DFT results

WMoSe2Te2 in #187, tantalum substituting for tungsten (TaW), 1 in 4; PET-OMAD-S (machine-learned potential) (remark: doubtful: it includes the strain energy of another functional's geometry); substitution energy -1.25 eV
V2Si3C5 in #156, neutral silicon monovacancy (v_Si) (site 2 of 3), 40-atom cell, from the pure elements; DFT-LDA (remark: doubtful: it includes the strain energy of another functional's geometry); defect formation energy 6.19 eV
ordered Ba0.25Sr0.75F2 in #221; DFT (PBE) (remark: doubtful: it includes the strain energy of another functional's geometry); BaF2–SrF2 mixing energy (Fm-3m endmembers as reference) 13.57 meV/atom
3C-SiC; PET-OMAD-S (machine-learned potential); cell volume per atom 10.3 A^3/atom [measured: volume 10.35 Å³/atom (diffraction)]
zincblende MgSe(110), 4.2 Å film; DFT (PBEsol); average nearest-neighbor distance ⟨d_NN⟩ 2.497 Å; height difference between the highest and lowest nuclei in the film 2.425 Å; minimum nearest-neighbour distance 2.497 Å
chalcopyrite CuGaSe2 in I-42d, Zn substituting for Ga, 1 in 8; MACE-MPA-0+D3(BJ) (machine-learned potential); substitution energy 0.17 eV
Hg2AsI in R3m, (11-20) surface, 4.5 Å film; PBE+D3; ionisation energy 5.47 eV
NaCl-type AlAs; PET-OMAD-S (machine-learned potential); cell volume per atom 18.0 A^3/atom [measured: AlAs (F-43m): volume 22.67 Å³/atom (diffraction)]
galena (PbS) in Fm-3m, (001) surface, 14.8 Å film; WC; ionisation energy 4.21 eV [measured: PbS (Fm-3m): ionisation energy 5 eV (photoemission threshold)]
TiVO4 in #65, neutral oxygen monovacancy (v_O) (next to 2 Ti and 1 V), 24-atom cell; DFT (PBEsol) (remark: doubtful: the average over energy may be far from the value at the Fermi level itself, and can even change the other way); density of electronic states g(E) within roughly 0.4 eV on either side of the Fermi level 0.482 states/eV per atom; degree of spin polarisation around E_F 79.79 %
Mo4Se4TeS3 in Cm, neutral Se-on-S antisite (site 3 of 3), 24-atom cell; PBE0@PBE; theoretical widest DOS gap near the Fermi level E_F 1.699 eV; theoretical E_LUMO − E_HOMO 1.699 eV
perovskite YTiO3; DFT (PBE); cell volume per atom 11.7 A^3/atom [measured: volume 11.55 Å³/atom (293 K, diffraction)]
ordered W0.5Mo0.5Te2 in #12, two-dimensional (2D) nanosheet, 2 layers; RPBE; ionisation energy 4.62 eV
CsAsF6 in R-3, (11-20) surface, 11.1 Å film; HSE06@PBE; theoretical E_gap 8.18 eV
HfSnS4 in #12; rev-vdW-DF2; theoretical E_gap 0.00 eV
PdNi2 in P-3m1; MEAM (force field); K_0 187 GPa
In2SeS in P-3m1, sheet, 2 layers; DFT-LDA; ionisation energy 6.12 eV
TiW2HfSi4 in Pmm2; LAK; density of electronic states g(E) within roughly 0.4 eV on either side of the Fermi level 0.438 states/eV per atom
epsilon-Ti2N in #136, neutral interstitial nitrogen (N_i), 24-atom cell; r2SCAN meta-GGA; greatest distance moved by any host atom 0.074 Å
Mg6CdIn in P4/mmm; r2SCAN meta-GGA; density of electronic states g(E) within roughly 0.4 eV on either side of the Fermi level 0.375 states/eV per atom
NaBiTi2O6 in #146; DFT (PBEsol); average electron effective mass 1.55 m₀
Sb2Se3 in #62, two-dimensional (2D) nanosheet, 1 layer; r2SCAN+rVV10; CBM depth below vacuum 4.32 eV [measured: Sb2Se3 (Pnma): electron affinity 4.15 eV]
Li3PO4 in P-43n, Pb substituting for Li, 1 in 12; DFT (PBEsol); total spin moment m_s of the cell 0.999 μB; maximum local spin moment 0.348 μB
orthorhombic CsPbBr3(010), 6.8 Å film; DFT (PBEsol); ionisation energy 5.87 eV [measured: CsPbBr3 (Pnma): ionisation energy 5.91 eV (film, UPS)]
hexagonal Pt2Si(10-10), 11.2 Å film; r2SCAN+rVV10; density of electronic states g(E) within roughly 0.2 eV on either side of the Fermi level 0.246 states/eV per atom
Ga2AlInO6 in #146; DFT (PBE) (remark: doubtful: it includes the strain energy of another functional's geometry); GaAlO3–GaInO3 mixing energy (R-3 endmembers as reference) 29.72 meV/atom
SbBr3 in #12, tellurium substituting for bromine (TeBr) (site 2 of 2), 1 in 24; PBE+D3(BJ); substitution energy 2.03 eV
GeSiCSn in #156, neutral tin monovacancy (VSn) (site 1 of 3), 36-atom cell, from the pure elements; DFT (PBE) (remark: doubtful: it includes the strain energy of another functional's geometry); defect formation energy 3.37 eV
1T-TiSe2 in #164, two-dimensional (2D) nanosheet, 4 layers; DFT-LDA; density of electronic states g(E) within roughly 0.2 eV on either side of the Fermi level 0.324 states/eV per atom
In5AlAs6 in #156, cadmium substituting for indium (CdIn) (site 1 of 5), 1 in 15; PBE+D3 (remark: doubtful: it includes the strain energy of another functional's geometry); substitution energy 0.59 eV
AlSb in F-43m, (110) surface, 10.9 Å film; DFT (PBEsol); average nearest-neighbor distance ⟨d_NN⟩ 2.658 Å; height difference between the highest and lowest nuclei in the film 9.242 Å; minimum nearest-neighbour distance 2.637 Å
tetragonal rutile SnO2(100), 12.1 Å film; HSE06 hybrid DFT; theoretical smallest valence-to-conduction band gap at the same k-point 2.874 eV [measured: bulk SnO2 (P42/mnm): band gap 3.5 eV (approximate)]